DFT results

CsKP2O4 in C2, no. 5 by LDA → energy of formation -1.90 eV per atom
magnesium copper tin germanide (Mg4Cu2SnGe) in P-6m2, no. 187 by r²SCAN → volume 18.6 Å³ per atom
Sc2Ni2Ga in Immm, on the lattice of Sc2Ni2Si by r²SCAN (remark: without LO-TO splitting) → top optical phonon 295 cm⁻¹
Y3LiNiCuAl3 in P-6, no. 174 by WC → density of states within about 0.2 eV of the Fermi level 0.862 states/eV per atom
cadmium arsenide (CdAs2) in P-3m1, no. 164 by TASK → density of states within about 0.2 eV of the Fermi level 0.314 states/eV per atom, mean Fermi velocity 8.949 10⁵ m/s
Ge4Si3C in P3m1, no. 156 by LDA → lowest optical phonon at the zone centre (negative if imaginary) 65.68 cm⁻¹
VMoSiGe in Pmm2, no. 25 by LDA (VWN) → density of states within about 0.2 eV of the Fermi level 0.672 states/eV per atom
beryllium zinc sulfide (BeZnS2) in P3m1, no. 156, -1% uniaxial strain along [1-100] by PBEsol → energy relative to the unstrained cell 0.712 meV/atom, uniaxial stress, positive in tension -1.160 GPa
Cu2CdSiSe4 in Pmn2_1, no. 31, +2.25% shear strain between [100] and [001] by r²SCAN (remark: without LO-TO splitting) → top optical phonon 412 cm⁻¹
TiNi2In intermetallic in Fm-3m, no. 225 by r²SCAN → density of states within about 0.2 eV of the Fermi level 0.828 states/eV per atom, mean Fermi velocity 2.963 10⁵ m/s, shear modulus (Hill average) 53.31 GPa, Young's modulus (Hill average) 144.3 GPa, elastic constant C11 206.5 GPa, elastic constant C12 142.8 GPa
beta-ZrSi in Cmcm, no. 63, +2% biaxial strain in the (010) plane by HSE06 → volume 18.0 Å³ per atom [lab value: unstrained ZrSi (Cmcm): volume = 17.49 Å³/atom (diffraction)]
MgYAu2Zn2 intermetallic in P-3m1, no. 164 by LDA → volume 17.9 Å³ per atom
iridium indium germanide (Ir2InGe) in P4/mmm, no. 123 by MACE-MPA-0 (machine-learned potential) → elastic constant C44 29.13 GPa, Poisson's ratio (Hill average) 0.389, longitudinal speed of sound in a polycrystal 4.348 km/s, transverse speed of sound in a polycrystal 1.853 km/s, elastic Debye temperature 248.5 K
Ge3Se2Te in P2_1/m, no. 11 by r²SCAN → calculated band gap 0.46 eV
manganese platinum bromide (MnPtBr6) in R-3, no. 148 by vdW-DF-cx → net moment 0.00 μB per atom
InAlPSb in P2221 by PBEsol → volume 27.0 Å³ per atom